Computed values

According to DFT-LDA, copper antimony disulfide (CuSbS2) (space group Pnma) (shear strain of +5.4% between the [100] and [001] directions) has a calculated band gap of 0.50 eV. Measurements on unstrained CuSbS2 (Pnma) find a band gap of 1.4 eV (powder, diffuse reflectance).

According to GGA-PBEsol, a freestanding sheet of zinc indium oxide Zn2In2O5 (at the lattice parameters of Cd2In2O5) has a calculated smallest direct gap of 1.411 eV.